Calculated properties

Calculations on GaNbO4 (space group Cmcm) with PET-MAD-S 1.6 (machine-learned potential) yield a B0 of 95 GPa.
With SCAN+rVV10, we obtain for tetragonal Zn₄S₃Se (space group P4̄m2) (at 16 GPa) a computed energy gap of 2.92 eV.
Calculations on Ni5SiAs (space group P4/mmm) (+0.5% uniaxial strain along [001]) with HSE03 yield a density of states within about 0.2 eV of the Fermi energy of 0.429 states/eV per atom, an E_strained − E_unstrained of 0.071 meV atom⁻¹ and a uniaxial stress σ (positive in tension) of 0.558 GPa.
With PET-OMAD-S+D3(BJ) (machine-learned potential), we obtain for rhombohedral Cu₃TaSe₃Te (space group R3m) a polycrystalline shear modulus in the Voigt-Reuss-Hill approximation of 25.35 GPa, a Hill Young's modulus EH of 63.70 GPa, a c11 of 68.76 GPa, a c12 of 22.35 GPa, a c13 of 32.79 GPa and a c33 of 84.19 GPa.
Calculations on tetragonal Sc₃Pd₂Ga (space group P4/mmm) with PET-OMat-S (machine-learned potential) yield a c44 of 49.72 GPa, a VRH Poisson's ratio of 0.333, a longitudinal wave velocity of the polycrystalline aggregate of 4.860 km/s, an isotropic aggregate VS of 2.434 km/s and a Debye temperature from elastic constants of 307.3 K.
With GAM, we obtain for cubic Ba₂PSbO₆ (space group Fm3̄m) a ΔEf of -1.80 eV per atom.
With PET-OMAD-S+D3(BJ) (machine-learned potential), we obtain for monoclinic BF₂ (space group P2₁/c) (at 4 GPa) a cell volume per atom of 10.9 Å³/atom. When BF2 (P21/c) at ambient pressure is measured, the volume is 14.07 Å³/atom (diffraction).
Calculations on cubic MgScCu₄ (space group F4̄3m) (uniaxially strained by +2% along [111]) with r²SCAN yield a cell volume per atom of 14.5 Å³/atom.
With r²SCAN, we obtain for rhombohedral Sn₇Se₅Te₂ (space group R3̄m) (remark: without LO-TO splitting) a highest-frequency Γ mode without LO–TO splitting of 152 cm^-1.
With PBEsol, we obtain for cubic Ru₇Co (space group Fm3̄m) a VRH Poisson's ratio of 0.244, a longitudinal wave velocity of the polycrystalline aggregate of 7.045 km/s, an isotropic aggregate VS of 4.097 km/s and a Debye temperature from elastic constants of 575.5 K.
With r²SCAN, we obtain for MgCd2O3 (space group P-3m1) a cell volume per atom of 11.9 Å³/atom.
Calculations on WB2 (space group Pmmn) with PET-OMAD-S (machine-learned potential) yield a cell volume per atom of 9.4 Å³/atom. When WB2 (P6/mmm) is measured, the volume is 8.03 Å³/atom (diffraction).
Calculations on rhombohedral AlB₃N₃As (space group R3m) with r²SCAN yield a lowest zone-center optical phonon frequency (negative if imaginary) of 110.2 cm^-1.
With GFN1-xTB (tight binding), we obtain for CuAu-ordered GaAlAs2 (space group P-4m2) (at 1 GPa) a cell volume per atom of 22.4 Å³/atom.
Calculations on Ga5P3Sb2 (space group R3m) (-0.8% uniaxial strain along [11-20]) with SevenNet-0 (machine-learned potential) yield a cell volume per atom of 23.8 Å³/atom.
With LDA, we obtain for orthorhombic Ba₃Ca (space group Cmmm) a cell volume per atom of 49.2 Å³/atom.